potassium gallium antimonide (KGaSb4) (Pnma, No. 62), Zn_Ga defect, sublattice concentration 1/8 / SOGGA / calculated gap between filled and empty levels 0.000 eV
barium silver gold fluoride (BaAgAuF12) (Pmm2, No. 25) / r²SCAN+D3(BJ) (remark: doubtful: the cell and its end members may not have kept one structure) / energy of mixing from BaAu2F12 and BaAg2F12 in the P-4m2 structure -0.916 meV/atom
rubidium nickel indium chloride (RbNiInCl6) (P312, No. 149), (11-20) facet, thickness t = 6.3 Å / PBEsol+SOC / largest spin moment on one atom 1.449 μB / largest orbital moment on one atom, in size 0.181 μB
HfTiPdCu intermetallic (P4mm, No. 99) / LDA (remark: doubtful: it includes the strain energy of another functional's geometry) / formation energy -0.38 eV/atom
nickel platinum fluoride (Ni2PtF8), (001) slab, approximately 8 Å thick, indexed in the ordered unit cell, with Cl on the outermost F sites / AM05 / magnetic moment 0.36 μB/atom
Cs2NH5 (Cm), (010) surface, 8.8 Å film / r²SCAN / calculated band gap 3.03 eV
CsCdBiBr6 (P312), In substituting for Cd, 1 in 6 / HSE06 / calculated widest gap near the Fermi level 2.052 eV / calculated gap between filled and empty levels 1.001 eV / net spin moment of the cell 1 μB / largest spin moment on one atom 0.406 μB
Cu2InSe2S (Cc), neutral Se vacancy (next to 3 Cu and 1 In), 36-atom cell, from the pure elements / BEEF-vdW (remark: doubtful: it includes the strain energy of another functional's geometry) / formation energy 1.83 eV
C4SiTi2W (P3m1, No. 156) / GGA-PBEsol (remark: without LO-TO splitting) / highest zone-center phonon 787 cm-1
rubidium rhenium chloride (Rb2ReCl6) (Fm-3m, No. 225), He_i (q = 0) defect, cell size N_atoms = 36 / r²SCAN (remark: not the ground state) / net spin moment of the cell 12 μB / largest spin moment on one atom 2.065 μB
Mg5IrPd4 (P4/mmm), Cu substituting for Ir, 1 in 4 / GGA-PBEsol / density of states within about 0.4 eV of the Fermi level 0.297 states/eV per atom
SnGe7Se7Te (Pmm2), neutral Se vacancy (site 4 of 5), 32-atom cell, from the pure elements / GGA-PBEsol / formation energy 1.83 eV
AsIn7N3P3 (Cm, No. 8) / r²SCAN / lattice constant a 12.99 Å / lattice constant b 3.913 Å / lattice constant c 11.70 Å
Ge3Si4Sn (Pmm2, No. 25), Ge_Sn (q = 0) defect, 32-atom supercell, elemental reference states / r²SCAN / formation energy -0.37 eV
Mg3RhPt2In3 intermetallic (P-62m, No. 189), (10-10) facet, thickness t = 13.3 Å / GGA-PBEsol / surface energy 1.22 J/m2
AsBrS (P21/m, No. 11), Si_As defect, sublattice concentration 1/8 / PET-OMat-S (machine-learned potential) (remark: doubtful: it includes the strain energy of another functional's geometry) / substitution energy 0.04 eV
InSb-IV (Cmcm, No. 63) / HSE12 / calculated band gap 0.00 eV [experiment: InSb (zinc blende, F-43m): band gap 0.23 eV (literature experimental data extrapolated to 0 K)]
CsBF4 (Pnma), (001) surface, 11.5 Å film / HSE06 / calculated band gap 9.31 eV
chromium cobalt phosphide (CrCoP) (Pnma, No. 62), (010) facet, thickness t = 3.5 Å / GGA-PBEsol / work function 4.72 eV
BaLa4N4Se4Sr3 (P1, No. 1) / PET-OMat-S (machine-learned potential) / shear modulus (Hill average) 21.36 GPa / Young's modulus (Hill average) 54.52 GPa / highest zone-centre vibration of the computed cell 511.9 cm⁻¹ / energy of mixing from BaLaNSe and SrLaNSe in the Pca21 structure 8.311 meV/atom / Poisson's ratio (Hill average) 0.276 / longitudinal speed of sound in a polycrystal 3.772 km/s
thallium bismuth selenide (Tl5BiSe4) (C2/m, No. 12), (010) facet, thickness t = 4.3 Å / HSE06 / calculated smallest direct gap 2.030 eV
potassium manganese mercury chloride (K2MnHgCl6) (P-1, No. 2), (110) facet, thickness t = 7.2 Å / GGA-PBEsol (remark: not the ground state) / ionization potential 5.78 eV
MnCoPtGa intermetallic, (110) slab, approximately 8 Å thick / r²SCAN / work function 4.73 eV
Mg2Rh3In intermetallic (P4/mmm, No. 123), Al_In defect, sublattice concentration 1/4 / GGA-PBEsol / density of states within about 0.4 eV of the Fermi level 0.489 states/eV per atom